How well do first-principles methods describe C6H6CuN8O4 (P21/c)?

Volume: expt.: 10.44 Å³/atom (293 K, diffraction) | calculated: r2SCAN+rVV10 9.85 Å³/atom